Calculated properties

PET-MAD-S 1.6 (machine-learned potential) run on In2Ga3PAs4 (space group R3m, rhombohedral) finished: heat of formation = -0.40 eV per atom
DFT-LDA run on Ga3AsSb2 (space group P3m1) finished: heat of formation = -0.17 eV per atom
PBE+D3 run on Pb2Zn5STe6 (space group R3m, rhombohedral) (remark: doubtful: it includes the strain energy of another functional's geometry) finished: heat of formation = -0.35 eV per atom
r²SCAN+rVV10 run on HfGeTiO6 (space group Imm2, orthorhombic) (remark: doubtful: it includes the strain energy of another functional's geometry) finished: heat of formation = -2.72 eV per atom
PW91 run on GeBiSbS4 (space group I-4m2, tetragonal) (remark: doubtful: it includes the strain energy of another functional's geometry) finished: heat of formation = -0.20 eV per atom
DFT (PBE) run on SrMgF4 (strontium magnesium fluoride) (space group P4/mmm, tetragonal) finished: heat of formation = -3.59 eV per atom
DFT (PBEsol) run on Li2SbNbO6 (space group P4/m, tetragonal) finished: heat of formation = -2.05 eV per atom
DFT (PBEsol) run on Pb2HfTiS6 (lead hafnium titanium sulfide) (space group Amm2, orthorhombic) finished: heat of formation = -0.96 eV per atom
r2SCAN meta-GGA run on ZrSiO4 (zirconium silicate) (space group Cmmm, orthorhombic) (remark: doubtful: it includes the strain energy of another functional's geometry) finished: heat of formation = -3.12 eV per atom [experimental value: ZrSiO4 (zircon, I41/amd): formation enthalpy = -2033.4 kJ/mol (298 K)]
PBE+U run on Co2Ru2O7 (space group Fd-3m) finished: heat of formation = -1.28 eV per atom
PBE+D3 run on InAlAsSb (space group Pmm2, orthorhombic) finished: heat of formation = -0.23 eV per atom
DFT (PBEsol) run on ordered PbS0.25Se0.75 (space group P4/mmm, tetragonal) finished: heat of formation = -0.53 eV per atom
DFT-LDA run on PdSiC (space group F-43m) finished: heat of formation = 1.09 eV per atom
DFT (PBEsol) run on W2Ti2SeTe7 (space group P3m1) (remark: doubtful: it includes the strain energy of another functional's geometry) finished: heat of formation = -0.37 eV per atom
DFT-LDA run on PtP2 (platinum diphosphide) (space group P-3m1, trigonal) (remark: doubtful: it includes the strain energy of another functional's geometry) finished: heat of formation = -0.29 eV per atom
DFT (PBE) run on Cd6S5Te (space group P3m1, trigonal) finished: heat of formation = -0.60 eV per atom
PET-OMat-S (machine-learned potential) run on ReAuZn2 intermetallic (space group P4/mmm, tetragonal) finished: heat of formation = 0.10 eV per atom
r2SCAN meta-GGA run on pre-perovskite lead titanate (remark: doubtful: it includes the strain energy of another functional's geometry) finished: heat of formation = -2.52 eV per atom [experimental value: PbTiO3 (macedonite, P4mm): formation enthalpy = -1198.7 kJ/mol (298.15 K)]
SevenNet-l3i5 (machine-learned potential) run on NbTaC (niobium tantalum carbide) (space group P3m1, trigonal) finished: heat of formation = -0.58 eV per atom
MACE-MPA-0 (machine-learned potential) run on FePt (iron platinum) (space group Pm-3m, cubic) (remark: not the ground state) finished: heat of formation = -0.07 eV per atom [experimental value: FePt (P4/mmm): formation enthalpy = -46 kJ/mol (high-temperature direct synthesis calorimetry)]
MACE-MPA-0+D3(BJ) (machine-learned potential) run on Hf2ZrSnS8 (hafnium zirconium tin sulfide) (space group P2/m, monoclinic) finished: heat of formation = -1.37 eV per atom
MACE-MPA-0 (machine-learned potential) run on LaYTaNbO8 (space group P2) finished: heat of formation = -3.34 eV per atom
MACE-MPA-0 (machine-learned potential) run on BaZrSi2 (barium zirconium silicide) (space group Amm2, orthorhombic) finished: heat of formation = -0.38 eV per atom
PET-OMAD-S (machine-learned potential) run on Lu2Ru2GeSi (space group Pmn21) finished: heat of formation = -0.83 eV per atom